Simulation summary

With r²SCAN+rVV10, we obtain for C12H8ClNO5S (P-1) a splitting of the top two valence bands of 0.24 eV.
With DFT (r2SCAN), we obtain for Pt₄PdSr₂Ge₃ (P4̄m2) a width of the hyperbolic region of 0.00 eV and an average imaginary part of the interband relative permittivity (800–2500 nm) of 32.
With DFT (r2SCAN), we obtain for IrWTa₁₄ (Cmmm) a density of states at the Fermi energy including spin-orbit interaction of 0.91 per eV per atom and an atomisation energy per atom including spin-orbit effects of 7.59 eV atom⁻¹.
Calculations on GdO₄N (Aem2) with r²SCAN+rVV10 yield a distance to the convex hull of 0.0 meV/atom, a cohesive energy of 5.24 eV atom⁻¹ and a D_calc of 5.31 g/cm3.
Calculations on NiAs-type CrSb with DFT (r2SCAN) yield an interband part of Im ε(ω) at a photon energy of 3 eV of 17 and an interband part of Im ε(ω) at a photon energy of 5 eV of 9.5.
With DFT (r2SCAN), we obtain for CuYbSi (P6₃/mmc) an elastic stiffness C11 of 181 GPa, an elastic stiffness C12 of 63.0 GPa, an elastic stiffness C13 of 57.3 GPa, an elastic stiffness C33 of 78.3 GPa and an elastic stiffness C44 of 53.6 GPa.
With DFT (r2SCAN), we obtain for the 193Ir Mössbauer spectrum of ScCrIr2Sb2 (Pmn21) an average Mössbauer isomer shift (IS) referenced to iridium metal of 0.41 mm/s.
With DFT (r2SCAN), we obtain for Nb₂Hf₃Ge₃ (P6₃/mcm) an EFG Vzz (Hf) of -13.0 ×10²¹ V/m², an electric field gradient asymmetry η at the hafnium nucleus of 0.33, a Hf quadrupolar coupling constant CQ (absolute value) of 1061 MHz, a position of the highest-frequency peak in the hafnium NQR spectrum of 225 MHz, an EFG Vzz (Nb) of -4.30 ×10²¹ V/m² and an electric field gradient asymmetry η at the niobium nucleus of 0.00.
Calculations on Mo₅Nb₆Ta (Cmmm) with DFT (r2SCAN) yield a Bader volume averaged over Ta sites of 17.8 Å^3, a Bader volume averaged over Nb sites of 15.4 Å^3 and a Bader volume averaged over Mo sites of 18.5 Å^3.
With DFT (r2SCAN), we obtain for NaCs₂AsO₄ (P2₁/m) a Pugh's ratio B/G of 2.17, a longitudinal sound velocity of 3.57 km s⁻¹, a transverse speed of sound of 1.91 km s⁻¹, a Debye velocity of 2.13 km s⁻¹, a Debye temperature (ΘD) of 237 K and a minimum phonon thermal conductivity of 0.57 W m-1 K-1.
With hybrid DFT (HSE06), we obtain for Ca₃SeO₆ (R3̄) a calculated band gap Eg of 4.23 eV.
With DFT (r2SCAN), we obtain for Na₄NpO₄(OH)₃·2H₂O (P1̄) a V/N of 11.0 A^3/atom. In the lab, it shows a volume of 11.22 Å³/atom (293 K, diffraction).
Calculations on YbRb₂Br₄ (I4/mmm) with r²SCAN+rVV10 yield a Bader volume averaged over Rb sites of 31.3 Å^3, a Bader volume averaged over Yb sites of 16.0 Å^3 and a Bader volume averaged over Br sites of 43.5 Å^3.
With DFT (r2SCAN), we obtain for Ga₈IrY₂ (P4/mmm) an Y-4d N(EF) per eV per Y atom of 0.40, an Ir-5d N(EF) per eV per Ir atom of 0.32, a Ga-4s N(EF) per eV per Ga atom of 0.080 and a Ga-4p N(EF) per eV per Ga atom of 0.23.
With DFT (r2SCAN), we obtain for PtPd₅Mg₂ (Pbam) a lightness in the CIE L*a*b* color space of 81, a CIELAB red-green coordinate a* of -1, a CIELAB yellow-blue coordinate b* of 0.00 and a chroma (C*ab) of 1.
Calculations on TlRbSe (P3m1) with r²SCAN+rVV10 yield a Bader partial charge averaged over Rb sites of 0.76 e, a Bader partial charge averaged over Tl sites of 0.28 e and a Bader partial charge averaged over Se sites of -1.04 e.
With r²SCAN+rVV10 shifted to the HSE06 gap, we obtain for ThNa₂Br₆ (Pnnm) an index of refraction along a at a wavelength of 589 nm of 1.80, a nb(589 nm) of 1.82 and a refractive index along the c axis at 589 nm of 1.81.
With DFT (r2SCAN), we obtain for hexagonal Pr₂O₃ a me* in the ab plane of 0.76 m_0 and a conduction-band effective mass along c of 0.97 m_0.
Calculations on YRbCs₂F₆ (Fm3̄m) with DFT (r2SCAN) yield a r2SCAN Eg w/o SOC of 7.22 eV.
With r²SCAN+U, we obtain for Li4Cu3AcF12 (Im-3) an interband part of Im ε(ω) at a photon energy of 3 eV of 0.02 and an interband part of Im ε(ω) at a photon energy of 5 eV of 0.70.
Calculations on Zr3Mn3Ge2Si (P-62m) with DFT (r2SCAN) yield a lightness in the CIE L*a*b* color space of 77, a CIELAB red-green coordinate a* of -2, a CIELAB yellow-blue coordinate b* of 8 and a chroma (C*ab) of 8.
Calculations on OsSrNa₂O₆ (P2₁/c) with DFT (r2SCAN) yield a me* (DOS) of 0.88 m_0, a NC (300 K) of 2.1e+19 cm⁻³, a CB1–CB2 separation of 0.24 eV, an effective mass (holes) of 7.7 m_0, a hole density-of-states effective mass of 11 m_0 and a NV (300 K) of 8.7e+20 cm⁻³.
With DFT (r2SCAN), we obtain for NiBaSe₂ (P4/nmm) a formation energy of -1.33 eV atom⁻¹.
Calculations on Mn₂Cu₂O₇ (Fdd2) with r²SCAN+U yield a NV (300 K) of 4.2e+20 cm⁻³, a ΔE to next VB (same spin) of 0.00 eV and a depth of the opposite-spin valence-band top below the VBM of 0.20 eV.
Calculations on VSn₂F₆ (C2/c) with r²SCAN+U (remark: elastically unstable) yield an elastic stiffness C46 of -13.0 GPa.
With DFT (r2SCAN), we obtain for Na2CdTiF8 (Cmmm) a me* (DOS) of 15 m_0, a NC (300 K) of 1.5e+21 cm⁻³, a CB1–CB2 separation of 0.13 eV, an effective mass (holes) of 1.9 m_0, a hole density-of-states effective mass of 6.0 m_0 and a NV (300 K) of 3.7e+20 cm⁻³.
With r²SCAN+rVV10, we obtain for PaGdTe₄ (Imm2) a μ_0M_s of 0.53 T and a spin polarization ratio at the Fermi level of 42 %.
With DFT (r2SCAN), we obtain for Ba₅Ge₂N₆ (C2/c) a Ba 5p orbital occupancy per atom of 5.9, an occupied Ba 5p band centre relative to the VBM of -12.17 eV, a Ge 4s orbital occupancy per atom of 1.0, an occupied Ge 4s band centre relative to the VBM of -9.75 eV, a Ge 4p orbital occupancy per atom of 1.4 and an occupied Ge 4p band centre relative to the VBM of -3.24 eV.
With r²SCAN shifted to the HSE06 gap + spin-orbit coupling, we obtain for ZnTlKBr₄ (P2₁/m) a nb(589 nm) of 1.94, a refractive index at 589 nm normal to the bc plane of 1.96 and a refractive index along the c axis at 589 nm of 2.01.
Calculations on Ca₂SiS₄ (P2₁/m) with r²SCAN + spin-orbit coupling yield a valence-band spin splitting of 0.00 meV, a valence-band linear Rashba/Dresselhaus spin-splitting coefficient of 0.00 eV Å, an energy separation of the spin-split conduction bands of 0.00 meV and a conduction-band spin-splitting coefficient α of 0.00 eV Å.
Calculations on C₁₂H₁₆AgClN₄O₆ (P4̄2₁c) with r²SCAN+rVV10 yield a splitting of the top two valence bands of 0.00 eV.
Calculations on In2Se5 (C2/c) with r²SCAN+rVV10 yield a dNN(Se–Se) of 2.38 Å and a NN In–Se separation of 2.54 Å.